Calculated properties

r²SCAN gives MoSSe (P63mc, hexagonal) ((0001)-plane biaxial strain: +1.6%) a calculated Eg (direct) of 1.535 eV. WC gives zinc blende CdTe (-1% strain applied along the [111] axis) a calculated Eg (direct) of 0.580 eV. Measurements on unstrained CdTe (F-43m) find a band gap of 1.4 eV (298 K, direct). HSE06@PBE predicts that MgZn5Se3Te3 (P3m1, trigonal) has a calculated Eg (direct) of 1.553 eV. PBE+D3(BJ) gives Ge3Si3N8 (C2, monoclinic) ((010)-plane biaxial strain: +1.2%) a calculated Eg (direct) of 2.756 eV. HSE06@PBE predicts that Ga3AlO6 (R3, rhombohedral) (keeping the In3AlO6 lattice) has a calculated Eg (direct) of 3.021 eV. In the lab, Al0.5Ga1.5O3 (alloy, monoclinic beta, C2/m) shows a band gap of 5.15 eV (film, XPS energy loss onset). TPSS predicts that HfZrO4 (P21/m, monoclinic) has a calculated Eg (direct) of 4.473 eV. HSE06@PBE predicts that AgBiO2 (R-3m, rhombohedral) has a calculated Eg (direct) of 3.084 eV. revPBE+D3 gives AlBNP (P-6m2, hexagonal) ((0001)-plane biaxial strain: -1.6%) a calculated Eg (direct) of 0.868 eV.